Simulation summary

Q: What does r2SCAN give for PbZnSe2 (R-3m) (on the lattice of PbCdSe2) (remark: doubtful: so small a gap may close between the k-points)?
A: The theoretical energy gap is 0.06 eV.

Q: What does HSE06@PBE give for CdHfO3 (cadmium hafnate) (R3c)?
A: The theoretical energy gap is 4.02 eV.

Task: estimate the PBE result for Sc2Ta2Al3 (P6/mmm) (-1% isotropic strain within the (0001) plane).
Answer: theoretical energy gap 0.00 eV

Task: estimate the HSE06@PBE result for ordered GaTe0.5Se0.5 (P-6m2) (+0.8% [1-100] uniaxial strain).
Answer: theoretical energy gap 0.68 eV
Measurements on GaTe0.5Se0.5 (alloy, monoclinic, C2/m) find a band gap of 1.8 eV (nanostructure, photoluminescence).

Q: What does HSE06@PBE give for Cs2BaSnI6 (P4/m)?
A: The theoretical energy gap is 2.14 eV.

Task: estimate the optB88-vdW result for β-zinc metaphosphate (+1% [010] uniaxial strain).
Answer: theoretical energy gap 5.01 eV

Task: estimate the PBEsol result for zinc-blende ZnS (-0.8% [001] uniaxial strain).
Answer: theoretical energy gap 2.07 eV
Measurements on unstrained ZnS (β, F-43m) find a band gap of 3.6 eV (0 K).

Q: What does HSE06@PBE give for Y3C2Br (P-3m1) (+1.5% isotropic strain within the (0001) plane)?
A: The theoretical energy gap is 0.92 eV.

Q: What does LDA give for Ga3AlP2As2 (Pm) (ε_biax = +1.6% in the (001) plane, all other strains zero)?
A: The theoretical energy gap is 1.05 eV.

Q: What does GW (G0W0@PBE) give for Li2Se (dilithium selenide) (Fm-3m) (at a pressure of 4 GPa)?
A: The theoretical energy gap is 4.30 eV.

Q: What does HSE06@PBE give for Ba2HfZrO6 (P4/mmm) (ε_biax = -2.4% in the (110) plane, all other strains zero)?
A: The theoretical energy gap is 5.19 eV.

Q: What does HSE06 give for Mn2Ta2O7 (Fd-3m) (no spin)?
A: The theoretical energy gap is 0.15 eV.

Task: estimate the HSE06@PBE result for ordered Mg0.4Zn0.6O (Imm2).
Answer: theoretical energy gap 3.21 eV
As measured, Mg0.4Zn0.6O (alloy, wurtzite, P63mc) has an optical gap of 4.35 eV (film, 298 K, approximate, excitonic absorption edge, barrier layers, optical transmittance).

Task: estimate the PW91 result for Ni2VSi (Pmm2).
Answer: theoretical energy gap 0.00 eV

Task: estimate the PBE+D3(BJ)-ATM result for AgGaSSe (P3m1) (at the lattice parameters of InGaSSe).
Answer: theoretical energy gap 0.00 eV
When AgGaSSe (alloy, I-42d) is measured, the band gap is 2.33 eV (nanostructure, UV-vis absorption edge extrapolation).

Q: What does HSE06 give for Ca4As2S (P3m1)?
A: The theoretical energy gap is 0.00 eV.

Q: What does revPBE give for PtCoSi (F-43m)?
A: The theoretical energy gap is 0.00 eV.

Task: estimate the PBEsol result for Ti2PdZn (P4/mmm) (at the lattice parameters of Mn2PdZn).
Answer: theoretical energy gap 0.00 eV

Task: estimate the PBE0 result for CdHgSTe (P3m1).
Answer: theoretical energy gap 0.81 eV

Q: What does PBEsol give for MnFeCoPd (Amm2)?
A: The theoretical energy gap is 0.00 eV.

Task: estimate the HSEsol result for ScAlO3 (scandium orthoaluminate) (R3) (R3 configuration, 50% heteroatomic pairs).
Answer: theoretical energy gap 6.21 eV

Task: estimate the HSE06 result for ordered PbS0.75Se0.25 (P4/mmm).
Answer: theoretical energy gap 0.61 eV

Task: estimate the PBEsol result for CsRbSnBr2Cl4 (I-4m2) (+1.5% shear strain between [100] and [001]).
Answer: theoretical energy gap 1.92 eV

Task: estimate the vdW-DF2 result for RuIrO4 (Cmmm).
Answer: theoretical energy gap 0.00 eV